Computed values

Within PBE, orthorhombic YCrO₃ (biaxial ε∥ = +1%, (100) plane) (remark: not the ground state) is found to have a hole mass (harmonic mean over directions) of 2.389 m_e, a largest spin moment on one atom of 2.765 μB, an energy relative to the unstrained cell of 1.832 meV/atom and a mean in-plane stress, positive in tension of 2.784 GPa. Experiment gives YCrO3 (Pnma) an ordered moment of 2.45 μB (for Cr, at 12 K, by neutron diffraction, on a powder).
Within LAK, ordered Sc₀.₇₅In₀.₂₅N (C2/m) (C2/m-type order, 46% pairs of dissimilar atoms) (remark: doubtful: it includes the strain energy of another functional's geometry) is found to have a formation energy of -1.5 eV per atom.
Within HSE06@PBE, Al4As3Sb (Cm) (+4.5% biaxial strain in the (010) plane, other dimensions held) is found to have a calculated smallest direct gap of 1.046 eV.
BaSe₃ (P4̄2₁m) was studied in HSE06@PBE, where its calculated smallest direct gap equals 1.921 eV. As measured, it has a smallest direct gap of 1.7 eV (powder, optical absorption edge).